Simulation summary

paramontroseite O2V (Pnma); DFT-HSE06; volume 10.7 Å^3/atom; vs measured: volume = 11.21 Å³/atom (diffraction)
Cu2Ti (Cmcm); r2SCAN+SOC; volume 13.1 Å^3/atom
ordered MgSn0.5Ge0.5As2 (I-4); DFT-r2SCAN; volume 26.1 Å^3/atom
ordered K2NaAs0.5P0.5 (P-6m2); DFT (LDA); volume 28.8 Å^3/atom
ClO6PtRb (P312); SevenNet-0 (machine-learned potential); volume 15.4 Å^3/atom
HfW2N3 (R32); DFT-r2SCAN; volume 10.6 Å^3/atom
PdTa4 (I4/mmm); HSE12s; volume 17.4 Å^3/atom
AcKSe2 (R-3m); TM; volume 33.6 Å^3/atom